Simulation summary

Calculations on ZrHfO2STe (#4) with DFT-LDA yield a computed E_g of 1.59 eV.

Calculations on NbTaLu2O8 (#3) with r2SCAN meta-GGA yield a computed E_g of 4.00 eV.

With GGA-PBEsol, we obtain for rhombohedral NbNaO3 (#161) a computed E_g of 2.80 eV. Experiment gives NbNaO3 (Pbcm) a band gap of 3.4 eV (approximate typical value).

With HSE06 hybrid DFT, we obtain for AlIn2GaAsP3 (Cm) a computed E_g of 1.82 eV.

Calculations on SnCN2H5Br3 (Amm2) with HSE06@PBE yield a computed E_g of 1.07 eV.

With GGA-PBE, we obtain for a sheet of SnSiS2Se2 a computed E_g of 0.16 eV.

With r2SCAN meta-GGA, we obtain for the (1 1 0) surface plane of zincblende MgSe (#216) (12.6 Å thick film) a computed E_g of 3.37 eV. In experiments on bulk MgSe (zinc blende, F-43m), the band gap is 4.05 eV (300 K).

With HSE06@PBE, we obtain for the (0 1 0) surface plane of ordered Sn0.5Si0.5O2 (#65) (12.8 Å thick film) a computed E_g of 3.45 eV.

Calculations on Ag3CdMg2 (#164) with GGA-PBEsol yield a computed E_g of 0.00 eV.

Calculations on the (11-20) surface plane of Sc2O3 (#160) (8.5 Å thick film) with PW91 yield a computed E_g of 4.04 eV. As measured, bulk Sc2O3 (Ia-3) has a band gap of 5.7 eV.

With r2SCAN meta-GGA, we obtain for a (010) film of FeNiB2 (about 7 Å thick (on the ordered crystal's own axes), with Pd for the outermost Fe) a computed E_g of 0.00 eV.

Calculations on the (11-20) surface plane of CdGeN2 (#156) (4.9 Å thick film) with PW91 yield a computed E_g of 0.27 eV.

Calculations on a nanosheet of As2Se3 (#12) (1L nanosheet) with PBEsol+D3 yield a computed E_g of 0.74 eV. As measured, bulk As2Se3 (amorphous) has an optical gap of 1.8 eV (approximate).

Calculations on GaSc2PO7 (#8) with DFT-LDA yield a computed E_g of 4.54 eV.

Calculations on a sheet of VNbS4 (Pm) (2 layers) with DFT-LDA yield a computed E_g of 0.00 eV.

With GGA-PBE, we obtain for the (10-10) surface plane of hexagonal-diamond Ge (#194) (film thickness: 6.9 Å, termination: H) a computed E_g of 0.96 eV.

With RPBE, we obtain for the (1 0 0) surface plane of NbVO4 (#113) (4.7 Å thick film) a computed E_g of 0.00 eV.

Calculations on LiMg3 (Fm-3m) with DFT-LDA yield a computed E_g of 0.00 eV.

With PBE+D3(BJ), we obtain for 3R-MoS2 (R3m) a computed E_g of 0.77 eV.

With HSE06@PBE, we obtain for the (1 0 0) surface plane of Sr2CN2Cl2 (#12) (4.8 Å thick film) a computed E_g of 4.60 eV.

With HSE06 hybrid DFT, we obtain for CrAlCdS4 (#74) a computed E_g of 2.22 eV.

With GGA-PBE, we obtain for RuFe (#12) a computed E_g of 0.00 eV.

Calculations on a nanosheet of HfTe2 with r2SCAN meta-GGA (remark: doubtful: the gap is so narrow that the bands may be crossed or inverted) yield a computed E_g of 0.10 eV.

With r2SCAN meta-GGA, we obtain for the (1 0 1) surface plane of epsilon-TiH2 (#139) (7.6 Å thick film) a computed E_g of 0.00 eV. Experimentally, bulk TiH2 (phase not stated) has a band gap of 0 eV (a metal, no gap).

With r2SCAN meta-GGA, we obtain for ordered Zr0.5Hf0.5N (#123) a computed E_g of 0.00 eV.

With HSE06@PBE, we obtain for the (100) surface of CdZn2S3 (I-4m2) (7.9 Å film) a computed E_g of 2.95 eV.

Calculations on the (1 1 0) surface plane of In4Au (#68) (11.3 Å thick film) with GGA-PBEsol yield a computed E_g of 0.00 eV.

Calculations on the (110) surface of B2 RuAl (Pm-3m) (16.8 Å film) with GGA-PBEsol yield a computed E_g of 0.00 eV. Measurements on bulk RuAl (Pm-3m) find a band gap of 0 eV (metallic, no gap).

With HSEsol, we obtain for t-HfO2 a computed E_g of 6.18 eV. In the lab, HfO2 (monoclinic, P21/c) shows a band gap of 5.7 eV.

Calculations on MoSeS (#6) with GW (G0W0 from PBE) yield a computed E_g of 1.16 eV. As measured, MoSeS (P3m1) has a band gap of 1.96 eV (film, 1 layer, 13 K, scanning tunnelling spectroscopy).

With WC, we obtain for the (0 1 0) surface plane of CaSb2 (#11) (10.7 Å thick film) a computed E_g of 0.00 eV. Experimentally, bulk CaSb2 (P21/m) has a band gap of 0 eV (a metal, no gap).

With HSE06 hybrid DFT, we obtain for AlGa2In3As6 (#156) a computed E_g of 0.67 eV.